Formula  Symmetry  System  Method  B_0 [GPa]  expt.
Pt-In compound PtIn₂  I4/mcm, #140  on the lattice of PtTl2  PET-OMat-S (machine-learned potential)  44  -
LiCuIBr  P3m1, #156  -  PBE+U+SOC  24  -
cubic GeSe  -  -  LDA  72  GeSe (Pnma): bulk modulus = 37.9 GPa
zirconium tungsten sulfide ZrWS₂  Pmm2, #25  -  PET-MAD-S 1.6 (machine-learned potential)  166  -